First-principles data

[HSE06] Nb5B2As (Fmmm): density of states within about 0.4 eV of the Fermi level = 0.219 states/eV per atom
[MACE-MPA-0 (machine-learned potential)] Ca2TiSiSe2O12 (No. 5): transverse speed of sound in a polycrystal = 3.785 km/s, elastic Debye temperature = 549.6 K
[rev-vdW-DF2] Sn2S2TeSe (Pmc21): reflectance at 589 nm = 34.51 %, refractive index at 589 nm = 3.122, extinction coefficient at 589 nm = 1.441, refractive index at 193 nm = 1.344, extinction coefficient at 193 nm = 2.267
[LDA] RbKCaH4 (No. 107), (100) facet, 8.8 Å thick (remark: doubtful: it includes the strain energy of another functional's geometry): surface energy = 0.37 J/m²
[PBEsol] Cs2KI3 (No. 164): calculated band gap = 3.84 eV
[LDA] CdHgSSe (No. 156), (11-20) facet, 6.4 Å thick: ionization energy = 5.80 eV
[r2SCAN] Zr6FeSi2 (No. 157): lattice constant a = 7.531 Å, lattice constant c = 3.513 Å
[PBEsol] Pd2NiSn4 (No. 166), Sb incorporated on the Sn sublattice (7-fold site), 1 in every 16 substituted: density of states within about 0.4 eV of the Fermi level = 0.392 states/eV per atom
[EAM (force field)] Cu5CoPt2Ni6 (No. 8): bulk modulus = 162 GPa
[r2SCAN] Pb6STe5 (P-1), neutral Cu interstitial, 24-atom cell: largest shift of a host atom = 0.244 Å
[r²SCAN-L] WMoO4 (C2/m), Sb substituting for Mo, 1 in 6: density of states within about 0.4 eV of the Fermi level = 0.319 states/eV per atom
[LDA] MgZnGaPN4 (No. 7): hole mass (harmonic mean over directions) = 1.267 m_e
[HSE06] Ti4MoC5 (R-3m), Hf substituting for Ti (site 1 of 2), 1 in 16: density of states within about 0.4 eV of the Fermi level = 0.184 states/eV per atom
[HISS] SrMo6Se8 (No. 148): density of states within about 0.4 eV of the Fermi level = 0.311 states/eV per atom
[r2SCAN] Au2Cu2Sn3Bi (No. 156), (11-20) facet, 8.6 Å thick: work function = 4.50 eV
[r2SCAN] SrRuCuO5 (C2/c), neutral Ru-on-Cu antisite, 32-atom cell: density of states within about 0.4 eV of the Fermi level = 0.644 states/eV per atom
[r²SCAN+rVV10] Heusler Ni2CuSb, (110) facet, 10.4 Å thick: density of states within about 0.2 eV of the Fermi level = 0.575 states/eV per atom
[PBEsol] NiCu3Al (No. 8): volume = 11.8 Å³ per atom
[r2SCAN] Ag2In6Sn (No. 8): lattice constant a = 16.51 Å, lattice constant b = 3.191 Å, lattice constant c = 9.258 Å
[HSE06] Ru2CoNi (P-6m2), (11-20) surface, 6.5 Å film: calculated band gap = 0.00 eV
[HSE06] Cd4ZnS3Se2 (No. 8), (010) facet, 6.2 Å thick: ionization energy = 6.35 eV
[MACE-MPA-0 (machine-learned potential)] SZO (SrZrO3) (No. 74): volume = 14.4 Å³ per atom; vs observed: SrZrO3 (Pnma): volume = 13.79 Å³/atom (diffraction)
[PBEsol+DMFT] MgNi4O8 (R-3m) (remark: not the ground state): largest lasting moment of a d shell in the paramagnet = 1.813 μB, largest instantaneous moment of a d shell = 1.868 μB
[MACE-MPA-0 (machine-learned potential)] BaH2O7Cl2 (C2/c), Br substituting for Cl, 1 in 4: substitution energy = 0.28 eV